Q: What does r2SCAN+rVV10 give for a cadmium-for-tungsten substitution (site 2 of 2) in γ-WO₃ (substituted fraction x = 1/8)?
A: The theoretical widest gap near the Fermi level is 0.515 eV and the theoretical gap between filled and empty levels is 0.515 eV.
In the lab, undoped WO3 (P21/c) shows a band gap of 2.6 eV.

Task: estimate the optB88-vdW result for neutral antisite lanthanum on the cadmium sublattice in CdLaCsTe₃ (space group Cmcm) (36-site supercell).
Answer: theoretical widest gap near the Fermi level 1.423 eV and theoretical gap between filled and empty levels 0.237 eV

Task: estimate the LDA result for a neutral native bismuth interstitial in BiRhBaO₆ (space group P312) (27-site supercell).
Answer: theoretical widest gap near the Fermi level 0.501 eV and theoretical gap between filled and empty levels 0.000 eV

Q: What does HSE06 give for a neutral Sb-on-Cd antisite in RaCdSbF (space group P4/nmm) (32-atom cell)?
A: The theoretical widest gap near the Fermi level is 0.372 eV and the theoretical gap between filled and empty levels is 0.000 eV.

Q: What does HSE06 give for Ge substituting for Sb in BaSrSbI (space group R3m) (1 in 7)?
A: The theoretical widest gap near the Fermi level is 0.851 eV, the theoretical gap between filled and empty levels is 0.851 eV, the net spin moment of the cell is 1 μB and the largest spin moment on one atom is 0.269 μB.

Q: What does HSE12 give for a potassium-for-barium substitution in CuBaP₂O₇ (space group P1̄) (substituted fraction x = 1/4) (remark: doubtful)?
A: The theoretical widest gap near the Fermi level is 2.878 eV.

Q: What does HSE06 give for a germanium-for-phosphorus substitution in ZnKP (space group P6₃/mmc) (substituted fraction x = 1/8) (remark: doubtful)?
A: The theoretical widest gap near the Fermi level is 1.004 eV, the net spin moment of the cell is 0.000 μB and the largest spin moment on one atom is 0.000 μB.

Task: estimate the r2SCAN result for an antimony-for-nitrogen substitution (site 2 of 2) in beta-Ge₃N₄ (space group P6₃/m) (substituted fraction x = 1/16).
Answer: theoretical widest gap near the Fermi level 1.001 eV

Q: What does HSE06 give for a barium-for-strontium substitution in RhScSr₃O₆ (space group R3̄c) (substituted fraction x = 1/12)?
A: The theoretical widest gap near the Fermi level is 4.165 eV and the theoretical gap between filled and empty levels is 4.165 eV.

Q: What does MS2 give for Cd₃BeTe₄ (space group I4̄2m)?
A: The theoretical widest gap near the Fermi level is 1.484 eV and the theoretical gap between filled and empty levels is 1.484 eV.

Q: What does HSE06 give for a neutral nitrogen vacancy (next to 2 Ta) in TaLa₂N₃O (space group Immm) (35-site supercell)?
A: The theoretical widest gap near the Fermi level is 1.455 eV and the theoretical gap between filled and empty levels is 0.000 eV.

Task: estimate the DSH result for a rhenium-for-lithium substitution (site 1 of 2) in Föppl-structure LiO (substituted fraction x = 1/16) (remark: doubtful).
Answer: theoretical widest gap near the Fermi level 4.016 eV
Experimentally, undoped LiO (P63/mmc) has an optical gap of 3.0 eV (powder, 295 K, UV/Vis diffuse reflectance).

Task: estimate the r2SCAN result for Sb substituting for Te in K3TaSeTe3 (space group R3m) (1 in 12).
Answer: theoretical widest gap near the Fermi level 0.937 eV and theoretical gap between filled and empty levels 0.340 eV

Task: estimate the r2SCAN+rVV10 result for a neutral Sc-on-Y antisite (site 3 of 3) in Y6ScAlN8 (space group R-3m) (48-atom cell).
Answer: theoretical widest gap near the Fermi level 0.624 eV and theoretical gap between filled and empty levels 0.624 eV

Q: What does DSH give for a neutral native potassium interstitial in CdK₄Br₆ (space group R3̄c) (44-site supercell)?
A: The theoretical widest gap near the Fermi level is 3.788 eV, the theoretical gap between filled and empty levels is 2.261 eV, the net spin moment of the cell is 1 μB and the largest spin moment on one atom is 0.363 μB.

Q: What does HSE06 give for B3 BeSe?
A: The theoretical widest gap near the Fermi level is 3.489 eV and the theoretical gap between filled and empty levels is 3.489 eV.
Experimentally, it has a band gap of 4.2 eV.